Computed values

DFT (PBEsol) predicts that Mo2WRu3Ni6 [C2/m] has a computed band gap of 0.00 eV.

HSE06 hybrid DFT gives LaAu2ZnGa [I-4m2] (on the lattice of SrAu2ZnGa) a computed band gap of 0.00 eV.

In the lab, CdSe0.6Te0.4 (hexagonal, P63mc) shows a band gap of 1.55 eV (film, optical absorption). SCAN+rVV10 gives Cd5Se3Te2 [Immm] a computed band gap of 0.00 eV.

In the lab, LiInS2 (Pna21) shows a band gap of 3.57 eV (298 K). HSEsol+SOC gives chalcopyrite LiInS2 [I-42d] a computed band gap of 3.26 eV.

revPBE0 gives BeHgMgTe3 [Imm2] a computed band gap of 2.47 eV.

HSE06 hybrid DFT gives NaH3N3C3O3Cl [R3m] a computed band gap of 6.40 eV.

vdW-DF2 gives PtAg3 [Pm-3m] (+2% strain along the [001] axis, no transverse cell relaxation) a computed band gap of 0.00 eV.

DFT (PBEsol) gives Y2Sc2Si2N [I4/mmm] (on the lattice of Y2Sc2Ge2N) a computed band gap of 0.00 eV.

DFT (PBEsol) gives Sr2LaRuO6 [P-1] (remark: not the ground state) a computed band gap of 0.15 eV.

DD-r2SCANH predicts that Cs2RbAlF6 [R-3] (on the lattice of Cs2RbRhF6) has a computed band gap of 12.05 eV.

r2SCAN+D3(BJ)-ATM predicts that TiAu4 [I4/m] ((110) biaxial strain, ε_∥ = +2.4%, ε_⊥ = 0) has a computed band gap of 0.00 eV.

HISS predicts that In4AlAs3Sb2 [Imm2] has a computed band gap of 0.83 eV.

HISS+SOC gives Hf2GaN [R3m] a computed band gap of 0.00 eV.

r2SCAN meta-GGA predicts that BaCu2Al [C2/m] has a computed band gap of 0.00 eV.

DFT-LDA gives In4Al3P4Sb3 [R3m] a computed band gap of 0.00 eV.

HSE06 hybrid DFT predicts that In4P2AsSb [P-42m] has a computed band gap of 0.51 eV.